[GW (G₀W₀@PBE)] ordered Sn0.5Si0.5O2 in C2: computed band gap = 4.89 eV
[PBEsol] ordered Si0.5Sn0.5 in Ama2, (100) slab, hydrogen-terminated film, 4.2 Å thick: computed band gap = 1.85 eV
[HSEsol] PtS2 in P-3m1, sheet, 2 layers: computed band gap = 1.34 eV [experimental value: PtS2 (P-3m1): optical gap 1.6 eV (nanostructure, 1 layer)]
[HSE06@PBE] BaSnO2 in P2_1/c: computed band gap = 2.17 eV
[PBE+D3(BJ)] 3R-WSe2 in R3m: computed band gap = 0.90 eV [experimental value: WSe2 (2H): band gap 1.2 eV (indirect, bulk, approximate)]
[HSE06] In3NP2 in P3m1: computed band gap = 0.00 eV
[r²SCAN] LaIrGe3 in I4mm, (100) slab, thickness t = 11.2 Å: computed band gap = 0.00 eV [experimental value: bulk LaIrGe3 (I4mm): band gap 0 eV (a metal, no gap)]
[PBE] WGeSi, (110)-oriented slab, approx. thickness 9 Å, C instead of the outermost Ge: computed band gap = 0.00 eV
[revPBE] ordered Zr0.25Hf0.75O2 in Cmmm: computed band gap = 3.83 eV
[PBE] GeC3 in P-4m2: computed band gap = 1.39 eV
[PBE0@PBE] GeSiO4 in Pmn21, (100) surface, 7.0 Å film: computed band gap = 3.64 eV
[HSE06@PBE] ordered As2S1.5Se1.5 in Cm, free-standing 2D crystal, 2L: computed band gap = 1.39 eV [experimental value: bulk As2S1.5Se1.5 (amorphous): optical gap 2.0 eV]
[HSE06@PBE] InGaTe5 in I-4, (100) slab, thickness t = 15.9 Å: computed band gap = 1.54 eV
[MS2] cubic aluminum antimonide, (110) slab, thickness t = 13.2 Å: computed band gap = 0.96 eV [experimental value: bulk AlSb (F-43m): band gap 1.6 eV]
[AM05] Cd5ZnSe3Te3 in Cm: computed band gap = 0.47 eV
[LDA] Zn2SeS in P-4m2: computed band gap = 1.52 eV